Calculated properties

When MgSiO3 (enstatite, Pbca) is measured, the band gap is 8.8 eV (300 K, normal-incidence specular reflectance).
Task: estimate the HSE06@PBE result for MgSiO3 perovskite.
Answer: calculated energy gap 7.82 eV

Task: estimate the r2SCAN+D4 result for a sheet of InS (uniaxial strain of -0.8% in the sheet plane, transverse to the shortest primitive vector).
Answer: CBM depth below vacuum 4.46 eV

When CoGa (Pm-3m) is measured, the volume is 11.98 Å³/atom (diffraction).
Q: What does PBE give for B2 CoGa (Pm-3m)?
A: The V/N is 12.1 A^3/atom.

Task: estimate the HSE06@PBE result for InGa2AlO6 (R3, #146) ([0001] axis strained uniaxially by -1%).
Answer: calculated direct band gap 4.154 eV